GGA-PBEsol predicts that TlSrHg2 (Fm-3m, No. 225) (using the NaSrHg2 cell parameters) has a density of states within about 0.2 eV of the Fermi level of 0.532 states/eV per atom and a mean Fermi velocity of 8.524 10⁵ m/s.

SevenNet-0 (machine-learned potential) predicts that WMoO6 (P4cc, No. 103) has a volume of 14 Å³/atom.

GGA-PBE predicts that CsFeS2 (Immm, No. 71) ((001) biaxial strain, ε = +1.5%) has a longest distance from Fe to its first shell of neighbours of 2.232 Å and a strain normal to the (001) plane of -1.112 %.

PET-OMAD-S (machine-learned potential) predicts that high quartz (SiO2) (6 GPa) has a volume of 13 Å³/atom. In the lab, SiO2 (P6222) at ambient pressure shows a volume of 13.23 Å³/atom (diffraction).